Computed values

GeSSe, sheet | HSE06+D3(BJ) | computed band gap: 0.70 eV
Pt2Co2GeSi3 in Pm | PBEsol | volume: 13.5 Å³ per atom
TiRuIrAl in P4mm, [110] axis strained uniaxially by +1% | PBE | energy relative to the unstrained cell: 1.272 meV/atom | uniaxial stress, positive in tension: 2.929 GPa
ordered Sn0.5Ge2.5N4 in R-3m | MACE-MPA-0 (machine-learned potential) (remark: without LO-TO splitting) | highest zone-center phonon: 727 cm⁻¹
WMo7N8 in P3m1, -4.5% biaxial strain in the (0001) plane | PET-OMAD-S (machine-learned potential) | volume: 9.3 Å³ per atom
β-Fe2PO5 | SCAN | magnetic moment: 0.00 μB per atom
TaNbO5 in P21/m, +2.25% shear, axes [010] and [100] | PBE | electron effective mass: 0.65 electron masses
ordered GaP0.5As0.5 in P3m1 | HSE03 | computed band gap: 1.35 eV; vs observed: GaP0.5As0.5 (alloy, F-43m): band gap 2.0 eV (300 K)
anti-Ruddlesden-Popper Ca4Sb2O in I4/mmm | PBEsol | lowest optical phonon at the zone centre (negative if imaginary): 73.66 cm⁻¹
Ag2CO3 in P21/m | PBE+rVV10L (remark: doubtful: it includes the strain energy of another functional's geometry) | formation energy: -0.79 eV per atom; vs observed: formation enthalpy -505.8 kJ/mol (powder, 298 K, standard thermochemical value)
AlPO4 in I-4, +2.4% uniaxial strain along [110], other dimensions held | revPBE | electron effective mass: 0.58 electron masses
Zn2Cr2Nb2O9 in P1 | PBE+U | formation energy: -2.38 eV per atom
Nb2CS2, sheet, +3% uniaxial strain along a shortest lattice vector, other dimensions held | r2SCAN | density of states within about 0.2 eV of the Fermi level: 0.293 states/eV per atom
CoIrTi2CuAl5 in Pm | PBEsol | volume: 13.8 Å³ per atom
GeBi3SbTe7 in P3m1 | LDA | computed smallest direct gap: 0.306 eV
TiF2Cl2 in Cmmm, biaxially strained by -0.5% in the (010) plane | rev-vdW-DF2 | volume: 22.5 Å³ per atom
defect chalcopyrite CdGa2Se4, biaxially strained by +0.75% in the (110) plane | PBE | volume: 27.3 Å³ per atom; vs observed: unstrained CdGa2Se4 (I-4): volume 25.28 Å³/atom (diffraction)
EuTiSi2O7 in Cmcm | PBE+U | volume: 12.9 Å³ per atom
Fe5Rh4Cu in P4/m | MACE-MPA-0 (machine-learned potential) | bulk modulus: 185 GPa
AuCrTe2 in P-3m1 | PBE (remark: not the ground state) | density of states within about 0.2 eV of the Fermi level: 0.354 states/eV per atom | mean Fermi velocity: 5.222 10⁵ m/s | spin polarisation near the Fermi level: 29.66 % | largest spin moment on one atom: 3.220 μB
CaHfAg2Sn4 in P4/mmm, [110] axis strained uniaxially by -1% | PET-OMat-S (machine-learned potential) | volume: 23.1 Å³ per atom
Cd2PI in R-3m | PBE | volume: 26.3 Å³ per atom
zinc-blende SiGe in F-43m, +1.6% biaxial strain in the (110) plane, other dimensions held | MS2 | energy relative to the unstrained cell: 7.558 meV/atom | mean in-plane stress, positive in tension: 3.362 GPa
In2ScGaO6 in R3, [11-20] axis strained uniaxially by -0.8% | optB88-vdW | computed smallest direct gap: 2.241 eV